Calculated properties

Compound	Space group	System	Functional	Result	lab value
PtFe₂Mn	Pmm2, orthorhombic	+3% [010] uniaxial strain	PBE	net spin moment 2.3 μB per atom	-
antiperovskite MgCCo3	Pm-3m	-	PBEsol	D_calc 6.827 g cm⁻³; average nearest-neighbor distance 2.019 Å; a-axis length 3.729 Å; average of the 2 shortest interatomic distances from the Co site 1.864 Å	a = 3.802 Å (powder X-ray diffraction)
Sb₂SC	P6₃/mmc, hexagonal	-	MACE-MPA-0 (machine-learned potential)	lowest optical phonon frequency at Γ (imaginary shown as negative) -165.8 1/cm	-
SnNbS₃Se	P3m1, trigonal	-	r2SCAN	N(E) within ~0.2 eV of E_F 0.366 states/eV per atom	-